Computed values

[GGA-PBEsol] tetragonal In2NAs in P-4m2 (remark: without LO-TO splitting): highest phonon wavenumber at q = 0 (without LO–TO splitting) = 404 cm^-1
[GGA-PBEsol] rhombohedral potassium lanthanum sulfide in R-3m (remark: without LO-TO splitting): highest phonon wavenumber at q = 0 (without LO–TO splitting) = 239 cm^-1
[GGA-PBEsol] cubic WRuSi in F-43m (remark: without LO-TO splitting): highest phonon wavenumber at q = 0 (without LO–TO splitting) = 319 cm^-1
[GGA-PBEsol] tetragonal Ta2RhCu in I4/mmm (remark: without LO-TO splitting): highest phonon wavenumber at q = 0 (without LO–TO splitting) = 208 cm^-1
[PET-OMat-S (machine-learned potential)] tetragonal TiMoSi in I41md (remark: without LO-TO splitting): highest phonon wavenumber at q = 0 (without LO–TO splitting) = 394 cm^-1
[r²SCAN] tetragonal TaIrCo2 in P4/mmm (remark: without LO-TO splitting): highest phonon wavenumber at q = 0 (without LO–TO splitting) = 246 cm^-1
[GGA-PBEsol] tetragonal Cd2ZnSe3 in I-4m2 (remark: without LO-TO splitting): highest phonon wavenumber at q = 0 (without LO–TO splitting) = 205 cm^-1
[GGA-PBEsol] inverse perovskite lithium barium fluoride, uniaxial [001] strain of +2% (remark: without LO-TO splitting): highest phonon wavenumber at q = 0 (without LO–TO splitting) = 408 cm^-1
[GGA-PBEsol] trigonal zinc silicon nitride in P3m1 (remark: without LO-TO splitting): highest phonon wavenumber at q = 0 (without LO–TO splitting) = 1005 cm^-1
[GGA-PBEsol] trigonal ordered ZnS0.5Te0.5 in P3m1, 1 GPa (remark: without LO-TO splitting): highest phonon wavenumber at q = 0 (without LO–TO splitting) = 305 cm^-1
[GGA-PBEsol] hexagonal ordered Ta0.5Nb0.5C in P-6m2 (remark: without LO-TO splitting): highest phonon wavenumber at q = 0 (without LO–TO splitting) = 693 cm^-1
[PET-OMAD-S (machine-learned potential)] ferroelectric LiNbO3 in R3c, at 8 GPa (remark: without LO-TO splitting): highest phonon wavenumber at q = 0 (without LO–TO splitting) = 890 cm^-1 [measured: LiNbO3 (R-3) at ambient pressure: highest zone-centre phonon 738 cm⁻¹ (powder, Raman scattering)]
[GGA-PBEsol] c-boron nitride (remark: without LO-TO splitting): highest phonon wavenumber at q = 0 (without LO–TO splitting) = 1051 cm^-1 [measured: highest zone-centre phonon 1054 cm⁻¹]
[PET-OMAD-S (machine-learned potential)] Hf2TiC3 in Immm (remark: without LO-TO splitting): highest phonon wavenumber at q = 0 (without LO–TO splitting) = 660 cm^-1
[GGA-PBEsol] fluorite-type strontium chloride in Fm-3m, 0.5 GPa (remark: without LO-TO splitting): highest phonon wavenumber at q = 0 (without LO–TO splitting) = 184 cm^-1
[r²SCAN] rock-salt scandium arsenide in Fm-3m (remark: without LO-TO splitting): highest phonon wavenumber at q = 0 (without LO–TO splitting) = 235 cm^-1